First-principles data

When IrNi3Si4 (Pm) (+2% biaxial (100) strain at constant perpendicular cell length) is calculated with MACE-MPA-0 (machine-learned potential), the total energy per atom referenced to zero strain is 10.41 meV/atom and the ⟨σ∥⟩ (tension positive) is 6.192 GPa.
When Pt7PdGeSi7 (Pm) (under biaxial strain of +2% in the (001) plane) is calculated with PET-MAD-S 1.6 (machine-learned potential), the volume per atom is 16 Å³/atom.
When HfTiO4 (Pmc21) is calculated with PBE+U, the computed min. direct gap is 3.192 eV.
When L10 FePt (P4/mmm) is calculated with RPBE, the magnetic moment is 1.7 μB per atom. Experimentally, it has a net moment of 1.7 μB/atom.
When tetragonal Sr2MgWO6 (under biaxial strain of -3.6% in the (001) plane) is calculated with PBE, the cell length a is 5.424 Å, the cell length c is 8.318 Å, the ρ_calc is 6.505 g/cm^3, the ⟨dNN⟩ is 2.067 Å, the shortest W nearest-neighbour distance is 1.912 Å and the maximum distance from W to its first-shell neighbors is 1.968 Å. Measurements on unstrained Sr2MgWO6 (I4/m) find a = 5.588, c = 7.945 Å (295 K, powder diffraction).
We ran PBEsol on In2NSb (R3m) (+0.75% uniaxial strain along [11-20]) (remark: doubtful) and found that its Fermi velocity averaged over the Fermi surface is 5.179 10⁵ m/s.
When ordered HgTe0.5S0.5 (R-3m) is calculated with PBE, the ρ_calc is 9.195 g/cm^3, the ⟨dNN⟩ is 2.889 Å, the cell length a is 4.113 Å, the cell length c is 20.74 Å and the average of the 6 shortest interatomic distances from the Hg site is 2.940 Å.
We ran PET-MAD-S 1.6 (machine-learned potential) on ScInN2 (C2/m) (-2.25% biaxial strain in the (001) plane, other dimensions held) and found that its total energy per atom referenced to zero strain is 18.96 meV/atom and its ⟨σ∥⟩ (tension positive) is -12.03 GPa.
When CoPd (Pm-3m) is calculated with PBEsol, the formation energy is 0.2 eV per atom.
We ran PBE on a two-dimensional structure of TiSnS4 (remark: doubtful: the gap is so narrow that the bands may be crossed or inverted) and found that its computed Eg is 0.1 eV.
When Al2ScN3 (P3m1) is calculated with PBEsol, the directionally averaged hole effective mass (harmonic mean) is 1.895 m_0.
When HfSiO4 (P-6m2) is calculated with HSEsol, the computed Eg is 6.4 eV. In the lab, HfSiO4 (amorphous) shows a band gap of 6.0 eV.
When LuAuGe (P6_3mc) (+1.5% uniaxial deformation along [11-20]) is calculated with MS2, the volume per atom is 19 Å³/atom. Measurements on unstrained LuAuGe (P63mc) find a volume of 19.68 Å³/atom (diffraction).
We ran GFN1-xTB (tight binding) on Ga5AlP5As (Cm) (P = 1.5 GPa) and found that its volume per atom is 23 Å³/atom.
We ran Stillinger-Weber (force field) on Cd4ZnSe2Te3 (Imm2) and found that its lowest ω_opt(Γ) (< 0 if imaginary) is 42.13 1/cm.
When B2 AlRu (Pm-3m) (-2% uniaxial deformation along [111]) is calculated with LDA (remark: without LO-TO splitting), the highest optical phonon frequency at Γ is 352 1/cm.